Within DFT (r2SCAN), cubic RbGeI3 is found to have a crystal density of 4.377 g cm⁻³, a mean NN distance of 3.189 Å, a length of lattice vector a of 5.891 Å and a mean bond length between the Rb site and its 12 nearest neighbours of 4.166 Å. Measurements on it find a = 5.994 Å (diffraction).
Na4SrS2F2 (P4/mmm, #123) was studied in PBE+D3(BJ), where its crystal density equals 2.041 g cm⁻³, its mean NN distance equals 2.458 Å, its length of lattice vector a equals 4.236 Å and its average distance from the S site to its first coordination shell equals 2.797 Å.
AuZn (P63/mmc) was studied in DFT (PBEsol), where its crystal density equals 12.05 g cm⁻³, its mean NN distance equals 2.643 Å, its length of lattice vector a equals 3.942 Å, its lattice constant c equals 5.375 Å and its mean bond length between the Zn site and its 6 nearest neighbours equals 2.643 Å.
rock-salt NaCl (Fm-3m) was studied in DFT (PBE), where its crystal density equals 2.113 g cm⁻³, its mean NN distance equals 2.842 Å, its length of lattice vector a equals 5.685 Å and its mean bond length between the Na site and its 6 nearest neighbours equals 2.842 Å. As measured, it has a density of 2.2 g/cm³ (rock salt, 290 K) and a = 5.63 Å (X-ray diffraction).
TiSnO4 (C2, #5) was studied in DFT (PBEsol), where its crystal density equals 2.708 g cm⁻³, its mean NN distance equals 1.860 Å, its length of lattice vector a equals 10.12 Å, its unit cell dimension b equals 5.827 Å, its lattice constant c equals 9.590 Å and its lattice angle β of the conventional cell equals 90.79 °.
ordered W0.75Mo0.25Te2 (Imm2, #44) was studied in rev-vdW-DF2, where its crystal density equals 9.077 g cm⁻³, its mean NN distance equals 2.735 Å, its length of lattice vector a equals 3.537 Å, its unit cell dimension b equals 28.19 Å, its lattice constant c equals 6.123 Å and its mean bond length between the Te site and its 3 nearest neighbours equals 2.735 Å.
Within PBE+D3(BJ), HfSeTe (C2/m, #12) (Cm ordering, 58% unlike pairs) is found to have a crystal density of 7.959 g cm⁻³ and a mean NN distance of 2.733 Å.
Within DFT (PBE), h-ScN (P63/mmc) is found to have a crystal density of 3.604 g cm⁻³, a mean NN distance of 2.154 Å, a length of lattice vector a of 3.731 Å, a lattice constant c of 4.506 Å and a mean bond length between the Sc site and its 4 nearest neighbours of 2.179 Å. Measurements on ScN (B1, Fm-3m) find a density of 4.21 g/cm³.
Within PBE+D3(BJ), AuBiS2 (P3m1, #156) is found to have a crystal density of 7.434 g cm⁻³ and a mean NN distance of 2.586 Å.
Ag3Zn3AlSn (Pm, #6) was studied in DFT (PBEsol), where its crystal density equals 7.985 g cm⁻³, its mean NN distance equals 2.692 Å, its length of lattice vector a equals 3.113 Å, its unit cell dimension b equals 8.287 Å, its lattice constant c equals 5.365 Å and its lattice angle β of the conventional cell equals 90.05 °.
Within DFT-LDA, Sn2BiTaO6 (Fm-3m) is found to have a crystal density of 8.119 g cm⁻³, a mean NN distance of 2.182 Å, a length of lattice vector a of 8.396 Å and a mean bond length between the Sn site and its 12 nearest neighbours of 2.972 Å.
Within DFT (PBE), In (R-3m, #166) is found to have a crystal density of 6.826 g cm⁻³, a mean NN distance of 3.237 Å, a length of lattice vector a of 3.607 Å, a lattice constant c of 7.435 Å and a mean bond length between the In site and its 3 nearest neighbours of 3.237 Å. In the lab, In (A6, I4/mmm) shows a density of 7.31 g/cm³ (298 K).
cubic perovskite NiAgF3 was studied in DFT (PBEsol) (remark: doubtful), where its crystal density equals 6.298 g cm⁻³, its mean NN distance equals 2.107 Å, its length of lattice vector a equals 3.892 Å and its mean bond length between the Ag site and its 12 nearest neighbours equals 2.752 Å. When it is measured, a = 3.936 Å (powder).
TlGaTe2 (R-3m, #166) was studied in DFT (PBEsol), where its crystal density equals 7.840 g cm⁻³, its mean NN distance equals 2.958 Å, its length of lattice vector a equals 4.151 Å, its lattice constant c equals 22.54 Å and its mean bond length between the Tl site and its 6 nearest neighbours equals 3.250 Å.
Ga2O3 (Ia-3, #206) was studied in DFT (PBEsol), where its crystal density equals 6.214 g cm⁻³, its mean NN distance equals 1.945 Å, its length of lattice vector a equals 9.289 Å and its mean bond length between the Ga site and its 6 nearest neighbours equals 2.002 Å. When Ga2O3 (Ia-3) is measured, a = 9.255 Å (film, X-ray diffraction). When Ga2O3 (hexagonal) is measured, the density is 6.44 g/cm³.
TiTaO4 (I-4m2) was studied in DFT (PBE), where its crystal density equals 6.369 g cm⁻³, its mean NN distance equals 2.007 Å, its length of lattice vector a equals 3.928 Å, its lattice constant c equals 9.896 Å and its mean bond length between the Ti site and its 6 nearest neighbours equals 2.044 Å.
fluorite-type CoSi2 (+1.2% biaxial strain parallel to (001)) was studied in DFT (PBE), where its crystal density equals 4.926 g cm⁻³, its mean NN distance equals 2.327 Å, its minimum distance from Si to its nearest neighbors equals 2.327 Å, its d_max from Si to its first coordination shell equals 2.327 Å and its (001) out-of-plane strain equals -1.482 %. Experiment gives unstrained CoSi2 (cubic, Fm-3m) a density of 5 g/cm³.
Within DFT (PBE), Bi2TiWO8 (C2) is found to have a crystal density of 8.093 g cm⁻³, a mean NN distance of 1.948 Å, a length of lattice vector a of 7.118 Å, a unit cell dimension b of 11.45 Å, a lattice constant c of 5.049 Å and a lattice angle β of the conventional cell of 129.2 °.
Within DFT (PBEsol), CdHgSTe (P4/mmm, #123) is found to have a crystal density of 8.220 g cm⁻³, a mean NN distance of 2.861 Å, a length of lattice vector a of 4.046 Å, a lattice constant c of 5.833 Å and a mean bond length between the Cd site and its 6 nearest neighbours of 2.879 Å.
Al3BN4 (P-43m, #215) (+1.2% biaxial strain parallel to (001)) was studied in DFT (PBEsol), where its crystal density equals 3.284 g cm⁻³, its mean NN distance equals 1.743 Å, its minimum distance from B to its nearest neighbors equals 1.656 Å, its d_max from B to its first coordination shell equals 1.656 Å and its (001) out-of-plane strain equals -1.210 %.
Mg4HgO5 (R-3m) was studied in DFT (PBE), where its crystal density equals 5.896 g cm⁻³, its mean NN distance equals 2.165 Å, its length of lattice vector a equals 3.079 Å, its lattice constant c equals 38.89 Å and its mean bond length between the Hg site and its 6 nearest neighbours equals 2.451 Å.
SnCdS2 (R-3m) was studied in DFT (PBEsol), where its crystal density equals 5.624 g cm⁻³, its mean NN distance equals 2.763 Å, its length of lattice vector a equals 3.975 Å, its lattice constant c equals 19.11 Å and its mean bond length between the Sn site and its 6 nearest neighbours equals 2.859 Å.
Within DFT (r2SCAN), SrSi (Pnma) is found to have a crystal density of 3.483 g cm⁻³, a mean NN distance of 2.867 Å, a length of lattice vector a of 8.913 Å, a unit cell dimension b of 4.045 Å, a lattice constant c of 6.120 Å and a mean bond length between the Sr site and its 7 nearest neighbours of 3.306 Å. As measured, SrSi (CrB type (CaSi isotype), Cmcm) has a density of 3.47 g/cm³ (single crystal, X-ray density).
ordered Pt2Si0.5Ge0.5 (P-6m2, #187) was studied in DFT (PBEsol), where its crystal density equals 16.37 g cm⁻³, its mean NN distance equals 2.525 Å, its length of lattice vector a equals 4.128 Å, its lattice constant c equals 6.055 Å and its average distance from the Pt site to its first coordination shell equals 2.770 Å.